BrHgI (Cmc2_1) | HSE06 | computed smallest direct gap: 2.98 eV [measured: BrHgI (alloy, Cmc21): band gap = 2.7 eV (approximate absorption edge from UV-vis diffuse reflectance)]
KLiAl2Sb2 (P-6m2) | HSE06 | computed smallest direct gap: 1.37 eV
Br4Cl3Ga2I (P2) | HSE06 | computed smallest direct gap: 3.17 eV
BaCdLa2O5 (I4/mcm) | r2SCAN | computed smallest direct gap: 3.36 eV
BaMn2Bi2 (I4/mmm) | HSE06 | computed smallest direct gap: 0.96 eV
NNaSr (P4/nmm) | HSE06 | computed smallest direct gap: 1.73 eV
Cl3Y2 (C2/m) | HSE06 | computed smallest direct gap: 1.32 eV [measured: optical gap = 1.14 eV (at room temperature, from optical reflectance, on a pressed powder)]
HIRa (P4/nmm) | HSE06 | computed smallest direct gap: 3.83 eV